First-principles data

We ran HSE06 on MgAl3TiN5 in R3m and found that its computed band-gap energy is 2.2 eV.
We ran r2SCAN on KYP2S6 in P21 and found that its net magnetic moment μ is 0.0 Bohr magnetons per atom.
When Rb<sub>2</sub>PaTaSe<sub>6</sub> in P6<sub>3</sub>/mmc is calculated with r²SCAN+rVV10, the E<sub>f</sub> is -1.3 eV per atom.
When Ca3Ti2O7 in I4/mmm is calculated with HSE06, the net magnetic moment μ is 0.0 Bohr magnetons per atom.
When Na<sub>2</sub>LiN in Fm-3m is calculated with r2SCAN, the density is 2.15 g/cm^3.
When Y<sub>2</sub>C electride is calculated with PBE, the net magnetic moment μ is 0.1 Bohr magnetons per atom.
We ran r2SCAN on U<sub>2</sub>Si in P6/mmm and found that its E<sub>f</sub> is -0.1 eV per atom.
When Mn<sub>2</sub>VSe<sub>3</sub> in P6<sub>3</sub>/mcm is calculated with HSE06, the computed band-gap energy is 2.7 eV.
When Ti<sub>3</sub>Ta<sub>6</sub>C<sub>7</sub>Br<sub>2</sub> in P3m1 is calculated with r2SCAN, the E<sub>f</sub> is -0.9 eV per atom.
When Bi<sub>2</sub>GeTeO<sub>8</sub> in P-1 (gap: HSE06, wavelength: 589, thickness: 500) is calculated with r2SCAN, the computed Kane energy parameter of the lowest vertical band-to-band transition is 0.13 eV.
When SrCo(TeO<sub>3</sub>)<sub>2</sub> in P2<sub>1</sub> is calculated with r²SCAN+U, the volume is 15 Å^3/atom.
Measurements on Cu2CoSiS4 (I-42m) find a density of 3.96 g/cm³ (tetragonal, calculated from X-ray cell). We ran r2SCAN on Cu2CoSiS4 in I-42m, no. 121 and found that its density is 4.04 g/cm^3, its decomposition energy ΔE<sub>d</sub> (compound minus competing phases) is -14 meV atom⁻¹ and its cohesion energy is 4.19 eV per atom.
We ran r²SCAN+rVV10 on Tl3CaBr5 in Pnma (no spin) and found that its computed min. direct gap is 3.42 eV.
When Sc<sub>3</sub>NiAl<sub>5</sub> in Imma is calculated with r2SCAN, the computed band-gap energy is 0.0 eV.
We ran r2SCAN on ThScSb in I4/mmm and found that its E<sub>f</sub> is -0.8 eV per atom.
When Eu<sub>3</sub>SnI<sub>8</sub> in P-3m1 is calculated with r²SCAN+U, with Eu²⁺ and U = 5 eV, the energy gap E<sub>g</sub> including the 4f states at the r2SCAN+U level is 3.04 eV.
We ran G0W0@HSE06 on elpasolite Cs<sub>2</sub>AgBiCl<sub>6</sub> and found that its smallest direct quasiparticle gap from G0W0 on top of HSE06 is 4.88 eV and its smallest vertical gap relative to the band gap E<sub>g</sub>, both from HSE06-based G₀W₀ is 1.11 eV.
Experimentally, Rb2NbF6 (P-3m1) has a volume of 17.03 Å³/atom (293 K, diffraction). We ran PBE on Rb<sub>2</sub>NbF<sub>6</sub> in P-3m1 and found that its volume is 18 Å^3/atom.
We ran r²SCAN+D3 on SiH3I in P21/c and found that its computed band-gap energy is 4.5 eV.
When RbNaTiO<sub>3</sub> in Cmcm is calculated with r²SCAN+rVV10, the density is 3.86 g/cm^3, the decomposition energy ΔE<sub>d</sub> (compound minus competing phases) is -20 meV atom⁻¹ and the cohesion energy is 5.28 eV per atom.
We ran r²SCAN+U on LaCoO<sub>3</sub> in Imma and found that its degree of spin polarisation of a current flowing in the best direction is 0.0 %, its maximum altermagnetic spin splitting is 0.00 eV and its average altermagnetic spin splitting is 0.000 eV.
When IrPSe in Pca2<sub>1</sub> is calculated with evGW0, the computed band-gap energy is 1.8 eV.
When RbSn<sub>3</sub>As<sub>3</sub> in Cmc2<sub>1</sub> is calculated with r2SCAN, the net magnetic moment μ is 0.0 Bohr magnetons per atom.
We ran r²SCAN+U fit to orders, Monte Carlo on Mg<sub>3</sub>NiO<sub>4</sub> in Pm-3m and found that its Néel point from a spin-model fit to magnetic orders is 347 K.